DFT results

At the PBEsol level, sinoite (Si$_2$N$_2$O) shows a hole eff. mass (directional harmonic avg.) of 2.344 mₑ.
At the r2SCAN level, Sc$_2$ZrAs$_2$Se$_2$ in #47 shows an electronic DOS in a window of about ±0.2 eV centered on the Fermi energy of 0.360 states/eV per atom.
According to EAM (force field), B2 TaMo (remark: without LO-TO splitting) has a highest-frequency Γ mode without LO–TO splitting of 174 cm-1.
According to MACE-MPA-0 (machine-learned potential), BiScO$_3$ in #99 (pressure: 8 GPa) (remark: without LO-TO splitting) has a highest-frequency Γ mode without LO–TO splitting of 630 cm-1.
Experiment gives ScAlO3 (Pnma) a volume of 9.30 Å³/atom (293 K, diffraction). At the PBEsol level, ScAlO$_3$ in #221 shows an atomic volume of 9.4 Å³ per atom.
Measurements on MnPt2Al (Fm-3m) find a = 6.24 Å (L21, 298 K, some L10 also present). According to PBE, MnPt$_2$Al in #225 has a lattice constant a of 6.195 Å, a theoretical density of 13.19 g/cc and a nearest-neighbor distance averaged over all atoms of 2.683 Å.
According to RPBE, Pb$_3$ZrTi$_2$O$_9$ in #6 (under biaxial strain of -0.8% in the (010) plane) has a calculated band gap of 2.23 eV.
According to PBE, HfTaAlC in #164 (-1.2% [0001] uniaxial strain) has an atomic volume of 15.4 Å³ per atom.
At the PBE+D3(BJ) level, BiSb$_5$Te$_6$ in #156 ((0001) biaxial strain, ε$_∥$ = +2.4%, ε$_⊥$ = 0) shows an E$_{strained}$ − E$_{unstrained}$ of 11.38 meV/atom and a mean in-plane stress (negative in compression) of 2.283 GPa.
According to r2SCAN, Na$_4$Cr$_3$CoO$_8$ in #10 has a maximum local spin moment of 2.870 μB.
According to PBE, ordered TiSi$_{0.5}$Ge$_{0.5}$ in #47 has a ΔH$_f$ of -0.48 eV per atom.
According to r2SCAN+SOC, 211 MAX phase Nb$_2$CAl has an atomic volume of 14.5 Å³ per atom.